Computed values

BeSrGe2S6 (No. 140); HSE06 hybrid DFT; computed band gap 1.8 eV
lithium calcium scandium fluoride LiCaScF6 (No. 163); r2SCAN meta-GGA; formation enthalpy -4.0 eV/atom
Rb2KAlF6 (P-3m1); HSE06 hybrid DFT; computed smallest valence-to-conduction band separation at the same k-point 7.38 eV; ρ 2.73 g/cc; energy relative to competing phases 52 meV atom⁻¹; vs measured: Rb2KAlF6 (elpasolite, Fm-3m): density 3.554 g/cm³ (single crystal, 293 K, X-ray density, single-crystal X-ray diffraction)
VNiP (P-62m), no spin; r2SCAN meta-GGA; formation enthalpy -0.8 eV/atom
scheelite-type GdLiF4; r²SCAN+rVV10; ρ 5.44 g/cc; energy relative to competing phases 16 meV atom⁻¹; cohesive energy (E_coh) 5.61 eV/atom
FeSrSi2O6 (No. 63); r²SCAN+U; site magnetic moment (max.) 3.43 μB; magnetization 0.00 T; FM stabilisation energy against the most favourable competing order -3 meV per magnetic atom
intermetallic TaMn2 (No. 194); r2SCAN meta-GGA; net spin moment 0.0 μB/atom
cerium technetium iron boride CeTcFeB6 (No. 44); PET-OMat, quasi-harmonic to first order, on a structure that the potential relaxed and DFT didn't; orientationally averaged coefficient of linear thermal expansion α at 300 K from a machine-learned interatomic potential 4.8 10⁻⁶/K; linear thermal expansivity α averaged over 300–1000 K with a machine-learned force field 6.6 10⁻⁶/K; Grüneisen parameter γ at 300 K (MLIP) 1.17; thermal pressure coefficient at 300 K from a machine-learning potential 3.43 MPa/K; αa(300 K) from a machine-learned interatomic potential -0.9 10⁻⁶/K; αb (300 K, MLIP) 10.2 10⁻⁶/K
intermetallic MgPt (No. 123), spin polarisation off; r2SCAN meta-GGA; shear modulus of elasticity 67 GPa; tensile modulus 172 GPa
Lu2Si2O7 (No. 12); HSE06 hybrid DFT; computed band gap 6.5 eV; vs measured: optical gap 7.15 eV (10 K, exciton peak in synchrotron VUV luminescence excitation)
rubidium yttrium oxide RbYO2 (No. 166); DFT (PBE); ρ 4.91 g/cc; energy relative to competing phases -80 meV atom⁻¹; cohesive energy (E_coh) 5.49 eV/atom
NaPb2CoO6 (P63/mcm); r2SCAN meta-GGA; net spin moment 0.0 μB/atom